C10H8CdCl2N2 (C2/c): theory against experiment

Volume
- calculated, r²SCAN+rVV10: 11.33 Å³/atom
- expt.: 11.91 Å³/atom (293 K, diffraction)